{"formula": "KCuH2O2", "sg": "C2", "xc": "r²SCAN", "effective mass of electrons [m₀]": 0.86}
{"formula": "Al2NAs", "sg": "Pmn21", "case": "+2% [100] uniaxial strain", "xc": "PET-MAD-S 1.6 (machine-learned potential)", "ΔE vs. the undeformed cell [meV per atom]": 2.734, "σ (uniaxial, tension positive) [GPa]": 2.813}
{"formula": "PtPd2Cd", "sg": "C2/m", "case": "+2.25% biaxial (100) strain at constant perpendicular cell length", "xc": "PBE", "mean density of states in a window of roughly ±0.2 eV centred on E_F [states/eV per atom]": 0.875, "mean Fermi velocity ⟨v_F⟩ [10⁵ m/s]": 3.178}
{"formula": "In5P3As2", "sg": "R3m", "xc": "GFN1-xTB (tight binding)", "G_VRH [GPa]": 19.95, "E_Hill [GPa]": 53.99, "second-order elastic constant C11 [GPa]": 92.40, "second-order elastic constant C12 [GPa]": 48.77, "second-order elastic constant C13 [GPa]": 42.94, "second-order elastic constant C33 [GPa]": 97.30}
{"formula": "molybdenum mononitride", "sg": "P63/mmc", "xc": "r2SCAN+D3(BJ)", "mean density of states in a window of roughly ±0.2 eV centred on E_F [states/eV per atom]": 0.348, "structural energy difference relative to the P63mc form [meV per atom]": 12.00}
{"formula": "W6PdZn", "sg": "P4/mmm", "xc": "PET-OMAD-S (machine-learned potential)", "min. optical phonon freq. at Γ (imag. as negative) [cm^-1]": 111.6}
{"formula": "HfZr3S8", "sg": "P-43m", "xc": "PBEsol", "min. optical phonon freq. at Γ (imag. as negative) [cm^-1]": 23.43, "birefringence (n_e − n_o)": 0.000}
{"formula": "Zr3GeO8", "sg": "Amm2", "xc": "MACE-MPA-0+D3(BJ) (machine-learned potential)", "V/N [A^3/atom]": 11.2, "experiment": "Zr3GeO8 (I-42m): volume 10.91 Å³/atom (diffraction)"}
{"formula": "Mg4SnZnO6", "sg": "P2/m", "case": "at 4 GPa", "xc": "PBEsol", "unit-cell edge length a [angstrom]": 5.297, "b-axis length [angstrom]": 3.030, "c lattice constant [angstrom]": 7.703, "density [g/cm^3]": 5.069, "mean distance to the closest neighbouring atom [angstrom]": 2.107, "distance from oxygen to the closest atom in its first coordination shell [angstrom]": 2.027}
{"formula": "NaMnNbO4", "sg": "P4322", "xc": "PBE+U", "total magnetic moment per atom [Bohr magnetons per atom]": 0.00}
{"formula": "Ge2BC2", "sg": "I4/mmm", "xc": "r²SCAN", "formation energy per atom [eV/atom]": 0.95}
{"formula": "Bi3GaSe3Te3", "case": "sheet, on the lattice of Bi3SbSe3Te3", "xc": "r²SCAN", "ionisation energy [eV]": 5.77}
{"formula": "Nb5MoC3B3", "sg": "P3m1", "case": "at 7.5 GPa", "xc": "SCAN", "mean density of states in a window of roughly ±0.4 eV centred on E_F [states/eV per atom]": 0.406}
{"formula": "In2SbF", "case": "two-dimensional structure", "xc": "HSE06", "remark": "doubtful", "EA [eV]": 3.19}
{"formula": "BiCrS2Br2", "sg": "Pmm2", "case": "+2.4% [010] uniaxial strain", "xc": "rev-vdW-DF2", "mean density of states in a window of roughly ±0.2 eV centred on E_F [states/eV per atom]": 0.258, "spin polarisation near the Fermi level [%]": 99.63, "largest single-site spin moment (m_max) [μ_B]": 3.005, "ΔE vs. the undeformed cell [meV per atom]": 2.772, "σ (uniaxial, tension positive) [GPa]": 1.530}
{"formula": "Zr3Si3N8", "sg": "C2", "xc": "MACE-MPA-0 (machine-learned potential)", "G_VRH [GPa]": 57.88, "E_Hill [GPa]": 152.8, "Hill-averaged Poisson ratio": 0.320, "isotropic aggregate V_P [km/s]": 6.904, "v_t (polycrystal) [km/s]": 3.554, "Debye temperature (elastic) [K]": 515.2}
{"formula": "MgZn2In2O6", "sg": "R3m", "case": "+2.4% (0001) biaxial strain", "xc": "TPSS", "calculated smallest valence-to-conduction band gap at the same k-point [eV]": 0.990}
{"formula": "HfTi3VN5", "sg": "Cm", "case": "+1% biaxial strain in the (100) plane", "xc": "PBE", "mean density of states in a window of roughly ±0.2 eV centred on E_F [states/eV per atom]": 0.415, "ΔE vs. the undeformed cell [meV per atom]": 3.014, "average in-plane stress (tensile positive) [GPa]": 5.045}
{"formula": "InAlB2N4", "sg": "Pm", "xc": "PET-OMat-S (machine-learned potential)", "remark": "without LO-TO splitting", "highest optical phonon frequency at Γ [cm^-1]": 1135}
{"formula": "Mg6CdS7", "sg": "R-3m", "case": "with the lattice vectors of Mg6ZnS7", "xc": "PBE", "calculated smallest valence-to-conduction band gap at the same k-point [eV]": 2.462}
{"formula": "EuSn3", "sg": "Pm-3m", "xc": "SevenNet-l3i5 (machine-learned potential)", "remark": "not the ground state", "min. optical phonon freq. at Γ (imag. as negative) [cm^-1]": 34.28}
{"formula": "HfZr3O8", "sg": "Amm2", "case": "-1.5% biaxial strain in the (001) plane", "xc": "PBEsol", "longest O bond length in the first coordination shell [angstrom]": 2.612, "ε_⊥ (normal to the (001) plane) [%]": 0.701}
{"formula": "fluorite-type silicon dioxide", "xc": "rigid-ion Morse (force field)", "V/N [A^3/atom]": 8.2, "experiment": "SiO2 (P3121): volume 12.58 Å³/atom (diffraction)"}
{"formula": "CoCr2O4", "sg": "F-43m", "case": "-1.5% biaxial strain in the (111) plane", "xc": "r²SCAN", "V/N [A^3/atom]": 10.2, "experiment": "unstrained CoCr2O4 (Fd-3m): volume 10.34 Å³/atom (diffraction)"}
{"formula": "Ni4SiGe3", "sg": "Pm", "case": "+2% biaxial strain in the (100) plane", "xc": "PBE", "calculated bandgap energy [eV]": 0.00}
{"formula": "CaMg2As2", "sg": "P-3m1", "xc": "PBE", "G_VRH [GPa]": 35.88, "E_Hill [GPa]": 86.94, "second-order elastic constant C11 [GPa]": 101.9, "second-order elastic constant C12 [GPa]": 33.07, "second-order elastic constant C13 [GPa]": 24.75}
{"formula": "Ta2S5", "sg": "P2/m", "case": "at 3 GPa", "xc": "MACE-MPA-0 (machine-learned potential)", "V/N [A^3/atom]": 23.7}
{"formula": "NbAgSi2", "sg": "P4/nmm", "xc": "PBEsol", "calculated bandgap energy [eV]": 0.00}
{"formula": "AlBN2", "sg": "P3m1", "case": "-4.5% (0001) biaxial strain", "xc": "r²SCAN", "V/N [A^3/atom]": 7.6}
{"formula": "ZnPb3O4", "sg": "P4mm", "xc": "revPBE+D3(BJ)", "V/N [A^3/atom]": 18.0}
{"formula": "Ge5C7", "sg": "Cm", "case": "-2.25% (010) biaxial strain", "xc": "r²SCAN", "mean density of states in a window of roughly ±0.4 eV centred on E_F [states/eV per atom]": 0.115, "ΔE vs. the undeformed cell [meV per atom]": 5.743, "average in-plane stress (tensile positive) [GPa]": -4.813}
{"formula": "In6Te3Se2S", "sg": "Cm", "case": "+1.12% shear strain between [010] and [001]", "xc": "MACE-MPA-0+D3(BJ) (machine-learned potential)", "ΔE vs. the undeformed cell [meV per atom]": 0.085, "shear stress τ [GPa]": 0.076}